DFT results

AsSb (space group C2/m) by GGA-PBEsol → cell volume per atom 25.3 Å^3/atom [expt.: AsSb (R-3m): volume 25.35 Å³/atom (diffraction)]
Zn8Y3Ca (space group R3m) by PET-OMAD-S (machine-learned potential) → lowest zone-centre optic mode frequency (negative when imaginary) 79.50 cm-1
CrSnInF6 (space group P3) by HSE → largest local magnetic moment (spin contribution) 2.595 μ_B
TiHf2S4Se2 (space group Cm), biaxially strained by +1% in the (001) plane by HSE06+D3 → theoretical electronic band gap 1.12 eV
MoTiS2Te2 (space group P-6m2) by revTPSS → theoretical electronic band gap 0.00 eV
La5Si4 (space group C2/m) by r²SCAN → lattice parameter a 11.29 Å, b 4.580 Å, unit-cell edge length c 10.21 Å, D_calc 5.498 g/cc, mean nearest-neighbor separation 2.862 Å, β angle of the conventional unit cell 112.6 ° [expt.: La5Si4 (P41212): density 5.372 g/cm³ (X-ray)]
Cu5Pt3 (space group P4mm) by MS-PBEl → average DOS within approximately ±0.2 eV of the Fermi level 0.578 states/eV per atom
SnMgAg2STe3 (space group Cc) by PET-OMAD-S (machine-learned potential) → cell volume per atom 29.9 Å^3/atom
GaAl5Ag12 (space group P-62m) by HSE → cell volume per atom 16.8 Å^3/atom
LaCa3Se4 (space group Cmmm), -1.5% axial strain in the [010] direction by r2SCAN-L → theoretical electronic band gap 0.00 eV
lanthanum monosilicate (La2SiO5) (space group C2/c), under biaxial strain of +3% in the (001) plane, other dimensions fixed by GGA-PBEsol → ΔE vs. the undeformed cell 18.23 meV/atom, ⟨σ∥⟩ (tension positive) 5.951 GPa
arsenic monoselenide (AsSe) (space group P2_1/c) by r2SCAN+D3(BJ) → me* 0.61 m0